Simulation summary

Calculations on monoclinic Li2SnO3 [C2/c] with DFT-r2SCAN yield an atomic volume of 9.9 Å^3/atom. Calculations on Sr16RuV7O32 [C2/m] with r2SCAN+U yield a formation energy per atom of -2.94 eV per atom. Calculations on CoB31N32 [C2] with r2SCAN+rVV10 yield an atomic volume of 9.0 Å^3/atom. Calculations on cubic spinel In2ZnO4 with a fit to the RPA's screening (on r2SCAN's bands) yield a screening wave vector of 1.39 Å⁻¹. Calculations on wolframite-type TaGaO4 with DFT-HSE06 yield a computed Eg^dir of 5.41 eV, a computed electronic band gap Eg with SOC included of 5.20 eV, a crystallographic density Dx of 8.22 g/cm3 and an E_compound − E_competing phases of 9 meV per atom. In the lab, it shows a band gap of 4.61 eV (powder, diffuse reflectance). With DD-r2SCANH, we obtain for O3-ScNaO2 [R-3m] a computed band gap of 7.26 eV. With r2SCAN+rVV10, we obtain for ReWTi [Cmcm] a K0 of 267 GPa. With r2SCANh, we obtain for La11YIn8Ga12O48 [F222] a formation energy per atom of -2.74 eV per atom. With DFT-r2SCAN, we obtain for the (10-10) facet of Al2Pd3Hf3 [P63/mcm] a work function φ of 4.29 eV. Calculations on MgLa2GeO6 [R-3] with DFT-HSE06 yield a computed Eg^dir of 6.10 eV. Calculations on the (10-12) surface of SrY2Se3 [P-3m1] with DFT-r2SCAN (remark: on (10−12), next to Y) yield an Ea(NH3* dissociation, r2SCAN) of 1.37 eV, a r²SCAN barrier height Eb for dissociative chemisorption of gaseous NH3 of 0.47 eV, an adsorption energy ΔE_ads of NH3 dissociated into neighboring fragments, calculated with r2SCAN of -1.09 eV and a transition-state (TS) energy for NH3 splitting at the r2SCAN level of 0.467 eV. With DFT-r2SCAN, we obtain for Ir13Fe3 [Amm2] a K0 of 320 GPa.